Cr (Im-3m) / PBEsol / elastic stiffness c44: 103.9 GPa / Hill-averaged Poisson ratio: 0.298 / longitudinal wave velocity of the polycrystalline aggregate: 7.718 km s⁻¹ / transverse acoustic velocity vT in polycrystalline form: 4.142 km s⁻¹ / elastic Debye temperature θD: 616.9 K; vs observed: C44 99 GPa (bcc, 298 K), Poisson's ratio 0.21 (polycrystal, 295 K), longitudinal speed of sound 6.65 km/s (polycrystal, 293 K), transverse speed of sound 4.005 km/s (polycrystal, 293 K), Debye temperature 630 K (low-temperature value)
Ga2SeS (P-6m2) / PET-OMat-S+D3(BJ) (machine-learned potential) / elastic stiffness c44: 9.18 GPa / Hill-averaged Poisson ratio: 0.240
GaB5P3As3 (P3m1) / PET-OMat-S (machine-learned potential) / elastic stiffness c44: 74.48 GPa / Hill-averaged Poisson ratio: 0.214 / HV (empirical estimate): 13.19 GPa / longitudinal wave velocity of the polycrystalline aggregate: 7.433 km s⁻¹ / transverse acoustic velocity vT in polycrystalline form: 4.484 km s⁻¹ / elastic Debye temperature θD: 611.5 K
L12 CdPt3 / PBE / elastic stiffness c44: 71.81 GPa / transverse acoustic velocity vT in polycrystalline form: 1.737 km s⁻¹ / elastic Debye temperature θD: 229.2 K
TaSiC2 (P63mc) / PET-OMAD-S (machine-learned potential) / elastic stiffness c44: 54.76 GPa / Hill-averaged Poisson ratio: 0.312 / longitudinal wave velocity of the polycrystalline aggregate: 6.346 km s⁻¹ / transverse acoustic velocity vT in polycrystalline form: 3.318 km s⁻¹ / elastic Debye temperature θD: 479.8 K
Cu2ScGaO4 (copper scandium gallium oxide) (P-3m1) / MACE-MPA-0 (machine-learned potential) / elastic stiffness c44: 25.56 GPa / Hill-averaged Poisson ratio: 0.344 / longitudinal wave velocity of the polycrystalline aggregate: 6.120 km s⁻¹ / transverse acoustic velocity vT in polycrystalline form: 2.984 km s⁻¹ / elastic Debye temperature θD: 431.0 K
InGaBAs3 (P3m1) / PET-OMAD-S (machine-learned potential) / elastic stiffness c44: 30.18 GPa
ZnBi2SiO6 (R3) / MACE-MPA-0 (machine-learned potential) / elastic stiffness c44: 24.01 GPa / Hill-averaged Poisson ratio: 0.376 / longitudinal wave velocity of the polycrystalline aggregate: 3.908 km s⁻¹ / transverse acoustic velocity vT in polycrystalline form: 1.744 km s⁻¹ / elastic Debye temperature θD: 255.9 K
Sn3As4 (P63/m) / PET-MAD-S 1.6 (machine-learned potential) / elastic stiffness c44: 13.20 GPa
CdBe4S4Te (R3m) / MACE-MPA-0 (machine-learned potential) / elastic stiffness c44: 27.14 GPa
Ga2CS (P3m1) / PET-OMAD-S (machine-learned potential) / elastic stiffness c44: 35.98 GPa / Hill-averaged Poisson ratio: 0.242 / longitudinal wave velocity of the polycrystalline aggregate: 5.828 km s⁻¹ / transverse acoustic velocity vT in polycrystalline form: 3.399 km s⁻¹ / elastic Debye temperature θD: 447.2 K
In2AlAs2Sb (I-4m2) / PW91 / elastic stiffness c44: 32.40 GPa / Hill-averaged Poisson ratio: 0.278 / HV (empirical estimate): 3.877 GPa / longitudinal wave velocity of the polycrystalline aggregate: 4.120 km s⁻¹ / transverse acoustic velocity vT in polycrystalline form: 2.283 km s⁻¹ / elastic Debye temperature θD: 244.6 K